Calculated properties

Within r²SCAN+rVV10 shifted to the HSE06 gap, tetragonal Rb2BaSnSe4 (No. 121) is found to have a refractive index at 589 nm (E ⊥ c) of 2.39 and a refractive index at 589 nm for light polarized along c of 2.46.
CsPbInF6 (Imma) was studied in r²SCAN shifted to the HSE06 gap, where its index of refraction for a-polarized light (589 nm) equals 1.58, its refractive index n_b at 589 nm equals 1.60 and its refractive index at 589 nm for light polarized along c equals 1.58.
Within r²SCAN shifted to the HSE06 gap, rhombohedral Rb4Y3PuO8 (No. 166) is found to have a refractive index at 589 nm (E ⊥ c) of 1.99 and a refractive index at 589 nm for light polarized along c of 1.91.
Within r²SCAN shifted to the HSE06 gap, tetragonal disodium tetrachloropalladate (No. 130) is found to have a refractive index at 589 nm (E ⊥ c) of 1.89 and a refractive index at 589 nm for light polarized along c of 1.62.
MnIn(BF4)2 (P-3m1) was studied in r²SCAN+U shifted to the HSE06 gap, where its refractive index at 589 nm (E ⊥ c) equals 1.53 and its refractive index at 589 nm for light polarized along c equals 0.99.
Sr3CeTh2N6 (C2/m) was studied in r²SCAN shifted to the HSE06 gap, where its refractive index along c* at a wavelength of 589 nm equals 2.79, its index of refraction for a-polarized light (589 nm) equals 3.27 and its refractive index n_b at 589 nm equals 3.28.
Within r²SCAN shifted to the HSE06 gap + spin-orbit coupling, orthorhombic caesium tin iodide (No. 62) is found to have an index of refraction for a-polarized light (589 nm) of 3.26, a refractive index n_b at 589 nm of 3.11 and a refractive index at 589 nm for light polarized along c of 3.08.
trigonal Ca10(O2)(PO4)6 (No. 147) was studied in r²SCAN shifted to the HSE06 gap, where its refractive index at 589 nm (E ⊥ c) equals 1.67 and its refractive index at 589 nm for light polarized along c equals 1.68.
Within r²SCAN shifted to the HSE06 gap, orthorhombic Y3ScO6 (No. 36) is found to have an index of refraction for a-polarized light (589 nm) of 1.97, a refractive index n_b at 589 nm of 1.96 and a refractive index at 589 nm for light polarized along c of 2.01.
triclinic C16H10Cu3N7S3 (No. 1) was studied in r²SCAN+rVV10 shifted to the HSE06 gap, where its refractive index at 589 nm in a direction 46° from the b axis equals 1.82, its refractive index at 589 nm in a direction 45° from the b axis equals 2.08 and its refractive index at 589 nm in a direction 29° from the a axis equals 2.45.
Experiment gives PbAl2O4 (phase not stated) a refractive index of 1.91 (at 589 nm, in the basal plane) and a refractive index of 1.85 (at 589 nm, along c). Within r²SCAN shifted to the HSE06 gap, orthorhombic lead aluminate (No. 40) is found to have an index of refraction for a-polarized light (589 nm) of 1.88, a refractive index n_b at 589 nm of 1.87 and a refractive index at 589 nm for light polarized along c of 1.90.
triclinic Rb3RuF6 (No. 2) was studied in r²SCAN shifted to the HSE06 gap, where its refractive index at 589 nm in a direction 39° from the b axis equals 1.50, its refractive index at 589 nm in a direction 5° from the a axis equals 1.50 and its index of refraction at 589 nm for light polarized 50° from the c-axis equals 1.51.
Within r²SCAN+rVV10 shifted to the HSE06 gap, trigonal Rb2Y2TeS3 (No. 156) is found to have a refractive index at 589 nm (E ⊥ c) of 2.52 and a refractive index at 589 nm for light polarized along c of 2.32.
CaGa2P2 (P63/mmc) was studied in r²SCAN shifted to the HSE06 gap, where its refractive index at 589 nm (E ⊥ c) equals 3.58 and its refractive index at 589 nm for light polarized along c equals 3.95.
Li2GeVO5 (P4/nmm) was studied in r²SCAN+U shifted to the HSE06 gap, where its refractive index at 589 nm (E ⊥ c) equals 1.82 and its refractive index at 589 nm for light polarized along c equals 1.93.
Within r²SCAN shifted to the HSE06 gap + spin-orbit coupling, rhombohedral K2PbZr3O8 (No. 160) is found to have a refractive index at 589 nm (E ⊥ c) of 2.03 and a refractive index at 589 nm for light polarized along c of 1.87.
Within r²SCAN+rVV10 shifted to the HSE06 gap, C16H10Fe4O12S4 (P-1) is found to have a refractive index at 589 nm in a direction 13° from the a axis of 1.97, an index of refraction at 589 nm for light polarized 30° from the c-axis of 2.03 and a refractive index at 589 nm in a direction 19° from the b axis of 2.13.
Within r²SCAN+rVV10 shifted to the HSE06 gap, monoclinic C9H6F3NOS (No. 4) is found to have a refractive index at 589 nm in a direction 32° from the a axis of 1.63, a refractive index n_b at 589 nm of 1.80 and an index of refraction at 589 nm for light polarized 47° from the c-axis of 1.98.
Within r²SCAN shifted to the HSE06 gap, orthorhombic Sr2LaGaO5 (No. 69) is found to have an index of refraction for a-polarized light (589 nm) of 1.96, a refractive index n_b at 589 nm of 1.95 and a refractive index at 589 nm for light polarized along c of 1.94.
Within r²SCAN shifted to the HSE06 gap, rhombohedral Li4Cu3CrO8 (No. 166) is found to have a refractive index at 589 nm (E ⊥ c) of 4.09 and a refractive index at 589 nm for light polarized along c of 2.44.
Within r²SCAN+U shifted to the HSE06 gap, triclinic SrCaCr(PO4)2 (No. 2) is found to have an index of refraction at 589 nm for light polarized 51° from the c-axis of 1.69, a refractive index at 589 nm in a direction 48° from the b axis of 1.69 and a refractive index at 589 nm in a direction 42° from the a axis of 1.71.
Within r²SCAN+U+rVV10 shifted to the HSE06 gap, trigonal CsCrVCl6 (No. 149) is found to have a refractive index at 589 nm (E ⊥ c) of 2.79 and a refractive index at 589 nm for light polarized along c of 1.75.
Measurements on Sr2SiO4 (P21/c) find a refractive index of 1.752 (at 656 nm, greatest principal value, dispersion immersion method) and a refractive index of 1.722 (at 656 nm, least principal value, dispersion immersion method). Within r²SCAN shifted to the HSE06 gap, orthorhombic distrontium silicate (No. 70) is found to have an index of refraction for a-polarized light (589 nm) of 1.70, a refractive index n_b at 589 nm of 1.70 and a refractive index at 589 nm for light polarized along c of 1.69.
Within r²SCAN+rVV10 shifted to the HSE06 gap, triclinic TlTcHBr6 (No. 1) is found to have a refractive index at 589 nm in a direction 28° from the b axis of 2.30, a refractive index approximately perpendicular to (001) at a wavelength of 589 nm of 2.49 and a refractive index at 589 nm in a direction 53° from the a axis of 2.57.
Within r²SCAN+rVV10 shifted to the HSE06 gap, orthorhombic ordered InTe0.75Se0.25 (No. 31) is found to have an index of refraction for a-polarized light (589 nm) of 3.38, a refractive index n_b at 589 nm of 4.37 and a refractive index at 589 nm for light polarized along c of 3.50.
Within r²SCAN+rVV10 shifted to the HSE06 gap, rhombohedral K4MgCl6 (No. 167) is found to have a refractive index at 589 nm (E ⊥ c) of 1.61 and a refractive index at 589 nm for light polarized along c of 1.62.
Within r²SCAN shifted to the HSE06 gap, FrPdIO6 (P312) is found to have a refractive index at 589 nm (E ⊥ c) of 2.22 and a refractive index at 589 nm for light polarized along c of 1.94.
Within r²SCAN+U shifted to the HSE06 gap, tetragonal K2NiO2 (No. 139) is found to have a refractive index at 589 nm (E ⊥ c) of 1.65 and a refractive index at 589 nm for light polarized along c of 2.00.
Within r²SCAN+U shifted to the HSE06 gap, Rb2Fe4O7 (P-31m) is found to have a refractive index at 589 nm (E ⊥ c) of 2.20 and a refractive index at 589 nm for light polarized along c of 2.13.
Within r²SCAN shifted to the HSE06 gap, trigonal BiCdNpO6 (No. 163) is found to have a refractive index at 589 nm (E ⊥ c) of 2.60 and a refractive index at 589 nm for light polarized along c of 2.57.
monoclinic C5H10N2O5 (No. 15) was studied in r²SCAN+rVV10 shifted to the HSE06 gap, where its index of refraction at 589 nm for light polarized 25° from the c-axis equals 1.46, its refractive index at 589 nm in a direction 24° from the a axis equals 1.64 and its refractive index n_b at 589 nm equals 1.68.
Within r²SCAN+rVV10 shifted to the HSE06 gap, MgTc2O8 (P-3m1) is found to have a refractive index at 589 nm (E ⊥ c) of 2.06 and a refractive index at 589 nm for light polarized along c of 2.10.